First-principles data

## Ga₄AlP₂As₃ (R3m), +3% biaxial strain in the (0001) plane
SevenNet-l3i5 (machine-learned potential) results
volume: 23 Å³ per atom

## RuSi (P2₁/c)
PET-OMAD-S (machine-learned potential) results
volume: 13 Å³ per atom

## Ge₂TeSe₆ (C2/m)
rVV10 results
volume: 25 Å³ per atom

## Cs₂AgCl₇ (I4/mmm), +1.6% uniaxial strain along [001]
r2SCAN results
volume: 32 Å³ per atom

## MnCoNiCd (F-43m)
LDA results
volume: 12 Å³ per atom

## W₂Cr₃Mo (Amm2)
PBEsol results
volume: 13 Å³ per atom

## tetragonal YSi₂
HSE06 results
volume: 19 Å³ per atom
measured: YSi2 (P6/mmm): volume 17.71 Å³/atom (diffraction)

## Ba₂MgInAu₄Zn₄ (C2/m)
r2SCAN+rVV10 results
volume: 22 Å³ per atom

## RbMgSb (P4/nmm), at 1.5 GPa
PET-MAD-S 1.6 (machine-learned potential) results
volume: 32 Å³ per atom

## Ca₂TaNbO₇ (Cm)
SevenNet-0 (machine-learned potential) results
volume: 17 Å³ per atom

## Sc₂SbTe (P4/mmm)
PBEsol results
volume: 24 Å³ per atom

## Ta₅WCN₅ (P3m1)
PBEsol results
volume: 11 Å³ per atom

## TaAs (I4₁md)
AM05 results
volume: 17 Å³ per atom

## In₂BiSbSe₄ (P2/m)
HSE06 results
volume: 28 Å³ per atom

## TiFeTe (F-43m)
r2SCAN results
volume: 17 Å³ per atom

## Ta2Pt3 (I4/mmm)
AM05 results
volume: 16 Å³ per atom

## BN (P-6m2)
SCAN+rVV10 results
volume: 9 Å³ per atom
measured: BN (F-43m): volume 5.91 Å³/atom (diffraction)

## YZrZn₂ (Fm-3m)
SevenNet-l3i5 (machine-learned potential) results
volume: 21 Å³ per atom

## LaIr₂B₂ (Fddd)
HISS results
volume: 15 Å³ per atom

## AgInSTe (I2₁2₁2₁)
rev-vdW-DF2 results
volume: 30 Å³ per atom

## Ni₂AgAu (P2/m)
LDA results
volume: 13 Å³ per atom

## TiCu₅Sb (P4/mmm)
SG4 results
volume: 15 Å³ per atom

## Zr₅C₂N₃ (P-6m2)
LAK results
volume: 13 Å³ per atom

## BeAg₂GeTe₄ (I-42m)
PBEsol results
volume: 28 Å³ per atom